DFT results

rhombohedral ZrNb₃C₄ (R3̄m), compare: mixture; DFT-LDA; LDA equilibrium volume: 11.21 Å3/atom; formation energy in the local density approximation: -0.714 eV per atom
monoclinic SbSe₂ (C2/m), compare: mixture; DFT-LDA; LDA equilibrium volume: 25.15 Å3/atom; formation energy in the local density approximation: -0.200 eV per atom
tetragonal Zr₄Ir (I4/m), compare: mixture; DFT-LDA; LDA equilibrium volume: 19.52 Å3/atom; formation energy in the local density approximation: -0.383 eV per atom
Ca2Ir2Si (C2/c), compare: elements; DFT-LDA; LDA equilibrium volume: 19.26 Å3/atom; formation energy in the local density approximation: -0.763 eV per atom; vs lab value: volume 20.21 Å³/atom (diffraction)
monoclinic La₃Ge₂Si₂ (C2/m), compare: mixture; DFT-LDA; LDA equilibrium volume: 23.45 Å3/atom; formation energy in the local density approximation: -0.811 eV per atom
tetragonal CrAl₃ (I4/mmm), compare: mixture; DFT-LDA; LDA equilibrium volume: 13.67 Å3/atom; formation energy in the local density approximation: -0.121 eV per atom; maximum local magnetic moment (LDA): 1.46 Bohr magnetons; vs lab value: CrAl3 (phase not stated): formation enthalpy -12 kcal/mol (298 K)
orthorhombic Ba₂MgTe₃ (Pnma), compare: mixture; DFT-LDA; LDA equilibrium volume: 34.82 Å3/atom; formation energy in the local density approximation: -1.511 eV per atom
orthorhombic TiNiAs (Pnma), compare: elements; DFT-LDA; LDA equilibrium volume: 12.99 Å3/atom; formation energy in the local density approximation: -0.877 eV per atom